With DFT-PBEsol, we obtain for orthorhombic Mo$_2$WCoSi$_8$ (#71) a cell volume per atom of 13.0 Å3/atom.
With SevenNet-l3i5+D3(BJ) (machine-learned potential), we obtain for zinc-blende ZnSe a cell volume per atom of 22.7 Å3/atom. When it is measured, the volume is 22.55 Å³/atom (diffraction).
With r2SCAN+rVV10, we obtain for trigonal In$_6$P$_3$SbAs$_2$ (#157) a cell volume per atom of 27.7 Å3/atom.
Calculations on orthorhombic Cd$_2$ZnS$_3$ (#36) with DFT-PBE yield a cell volume per atom of 23.9 Å3/atom.
With DFT-PBE, we obtain for trigonal NiAl$_2$ (#164) a cell volume per atom of 13.8 Å3/atom.
Calculations on rhombohedral ordered CdSe$_{0.2}$Te$_{0.8}$ (#160) with PET-OMat-S+D3(BJ) (machine-learned potential) yield a cell volume per atom of 33.4 Å3/atom.
With DFT-PBEsol, we obtain for Si3Ge3N8 (C2) a cell volume per atom of 10.4 Å3/atom.
With DFT-PBEsol, we obtain for trigonal AlIn$_2$P$_3$ (#156) a cell volume per atom of 23.7 Å3/atom.
Calculations on tetragonal ReWO$_6$ (#123) with PET-OMat-S (machine-learned potential) yield a cell volume per atom of 14.0 Å3/atom.
Calculations on corundum-type titanium(III) oxide (#167) with MACE-MPA-0 (machine-learned potential) yield a cell volume per atom of 10.6 Å3/atom. Experimentally, it has a volume of 10.53 Å³/atom (diffraction).
Calculations on trigonal Ge$_2$SiC (#156) with PET-OMat-S (machine-learned potential) yield a cell volume per atom of 16.7 Å3/atom.
With Stillinger-Weber (force field), we obtain for HgZn3S4 (Cm) a cell volume per atom of 21.2 Å3/atom.
With DFT-r2SCAN, we obtain for orthorhombic VTa$_2$C$_3$ (#71) a cell volume per atom of 10.5 Å3/atom.
Calculations on Al3GaAs3Sb (Pm) with PET-MAD-S 1.6 (machine-learned potential) yield a cell volume per atom of 24.4 Å3/atom.
With DFT-PBE, we obtain for monoclinic ordered GaP$_{0.6}$As$_{0.4}$ (#8) a cell volume per atom of 22.0 Å3/atom.
With DFT-PBE, we obtain for face-centered cubic platinum a cell volume per atom of 15.6 Å3/atom. In experiments on it, the volume is 15.08 Å³/atom (diffraction).